## Al2AsSb (#160), biaxial ε_∥ = +1.5%, (0001) plane
PBE+D3(BJ) results
theoretical E_g: 0.43 eV

## Mg2SSe (#115)
PET-OMAD-S (machine-learned potential) results
remark: without LO-TO splitting
maximum zone-center phonon frequency (no LO-TO splitting): 317 cm-1

## Ti5TlSe8 (#12), at 1 GPa
LDA results
volume per atom: 19.5 Å3/atom
measured: Ti5TlSe8 (C2/m) at ambient pressure: volume = 21.22 Å³/atom (diffraction)

## D022 TiAl3 (I4/mmm)
PBEsol results
D_calc: 3.432 g cm⁻³
average distance from each atom to its closest neighbor: 2.699 Å
a-axis length: 3.817 Å
unit-cell edge length c: 8.553 Å
mean Ti-site bond distance (CN = 12): 2.811 Å
measured: density = 3.35 g/cm³, a = 3.85, c = 8.59 Å (D0_22)

## PtSnS2Se2, freestanding sheet
PBE results
theoretical E_g: 0.76 eV

## NbSiC2 (#186)
PET-OMAD-S (machine-learned potential) results
volume per atom: 12.2 Å3/atom

## MoFePSb (#6)
r2SCAN results
magnetization M: 0.44 μ_B/atom

## rutile (TiO2), biaxial ε_∥ = +1.5%, (110) plane
LDA results
remark: without LO-TO splitting
maximum zone-center phonon frequency (no LO-TO splitting): 792 cm-1
measured: unstrained TiO2 (rutile, P42/mnm): highest zone-centre phonon = 826 cm⁻¹ (B2g, highest Raman-active mode)

## Zr5HfN6 (#187), biaxial ε_∥ = +1.2%, (10-10) plane
PET-MAD-S 1.6 (machine-learned potential) results
volume per atom: 12.2 Å3/atom

## PbTiBa2O6 (#225)
LAK results
effective mass of electrons: 0.35 mₑ

## lonsdaleite Ge, biaxial ε_∥ = +2.4%, (0001) plane
rev-vdW-DF2 results
volume per atom: 24.9 Å3/atom
measured: unstrained Ge (Fd-3m): volume = 22.63 Å³/atom (diffraction)

## AuAgF4 (#140), biaxial ε_∥ = +2%, (001) plane
r2SCAN results
a-axis length: 5.818 Å
D_calc: 7.101 g cm⁻³
minimum first-shell distance around Ag: 2.501 Å
d_max from Ag to its first coordination shell: 2.501 Å
out-of-plane strain ε_⊥ for the (001) orientation: -2.310 %
measured: unstrained AuAgF4 (I4/mcm): a = 5.791, c = 10.817 Å (synchrotron powder XRD)

## ZnCoO2 (#156), biaxial ε_∥ = -1%, (0001) plane
PBEsol results
remark: not the ground state; doubtful: the average over energy may be far from the value at the Fermi level itself, and can even change the other way
D(E) averaged from about 0.2 eV below to about 0.2 eV above E_F: 0.511 states/eV per atom

## Al2NiCo (#6)
PET-OMat-S (machine-learned potential) results
B_0: 164 GPa

## GaAl2P2As (Imm2)
PBE results
remark: doubtful: it includes the strain energy of another functional's geometry
E_form: -0.51 eV per atom

## wurtzite GaN (#186), biaxial ε_∥ = +1.5%, (0001) plane
GW (G0W0 from PBE) results
theoretical E_g^dir: 2.309 eV
measured: unstrained GaN (2H, P63mc): band gap = 3.4 eV

## PdCo6 (#12)
PBE results
D(E) averaged from about 0.2 eV below to about 0.2 eV above E_F: 1.028 states/eV per atom
spin polarisation in the vicinity of the Fermi level: -72.90 %
largest atomic spin magnetic moment: 1.759 Bohr magnetons

## TiZr2Pb3O9 (#6), +2% biaxial strain parallel to (001), zero out-of-plane strain
PBEsol results
average distance from each atom to its closest neighbor: 2.054 Å
minimum first-shell distance around O: 1.753 Å
d_max from O to its first coordination shell: 2.330 Å

## Fe6SnGe2Si3 (P3m1)
r2SCAN+rVV10 results
D(E) averaged from about 0.4 eV below to about 0.4 eV above E_F: 0.595 states/eV per atom
spin polarisation in the vicinity of the Fermi level: -15.44 %
largest atomic spin magnetic moment: 2.066 Bohr magnetons

## TiHfO4 (#14), +2% uniaxial deformation along [100]
PET-MAD-S 1.6 (machine-learned potential) results
volume per atom: 11.5 Å3/atom

## V5C2N3 (#166), at 8 GPa
WC results
D(E) averaged from about 0.2 eV below to about 0.2 eV above E_F: 0.611 states/eV per atom

## GeSiO4 (P21), at 6 GPa
PBEsol results
effective mass of electrons: 0.48 mₑ

## β-Sb2Te3, at 4 GPa
PBE+D3(BJ) results
d_max from Sb to its first coordination shell: 3.165 Å
change in cell volume: -9.202 %

## TiS2 (#164), biaxial ε_∥ = +3%, (0001) plane
PBE+D3(BJ) results
a-axis length: 3.458 Å
unit-cell edge length c: 5.448 Å
D_calc: 3.297 g cm⁻³
average distance from each atom to its closest neighbor: 2.431 Å
minimum first-shell distance around S: 2.431 Å
d_max from S to its first coordination shell: 2.431 Å
measured: unstrained TiS2 (CdI2 type, P-3m1): a = 3.412 Å; unstrained TiS2 (P-3m1): density = 3.22 g/cm³ (approximate)

## CuLi3B4C4 (#10)
PBE results
remark: doubtful: the gap is so narrow that the bands may be inverted
effective mass of electrons: 0.19 mₑ

## Sn2CdBaO6 (#146)
MACE-MPA-0 (machine-learned potential) results
elastic tensor component C44: 24.23 GPa
ν (Hill average): 0.331
longitudinal sound speed in the polycrystalline material: 4.744 km s⁻¹
polycrystalline shear wave velocity: 2.387 km s⁻¹
elastic Debye temperature θ_D: 323.0 K

## beta-FeB (Pnma)
PBEsol results
D(E) averaged from about 0.2 eV below to about 0.2 eV above E_F: 0.838 states/eV per atom

## MnBaSb2 (#139), at 0.5 GPa
LDA results
largest atomic spin magnetic moment: 3.938 Bohr magnetons
measured: MnBaSb2 (I4/mmm): ordered moment = 3.95 μB (for Mn, at 4 K, by neutron diffraction, on a single crystal)

## PbZrCSe (R3m)
rev-vdW-DF2 results
E_form: -0.01 eV per atom

## Bi3AsSeTe5 (#8)
HSE06@PBE results
theoretical E_g^dir: 0.905 eV

## MoWS4, freestanding sheet, in-plane strain: +1.5%, biaxial
rev-vdW-DF2 results
theoretical E_g^dir: 1.615 eV

## PtSe2, freestanding sheet
PBEsol results
a-axis length: 3.699 Å
average distance from each atom to its closest neighbor: 2.500 Å
thickness between the outermost atoms: 2.599 Å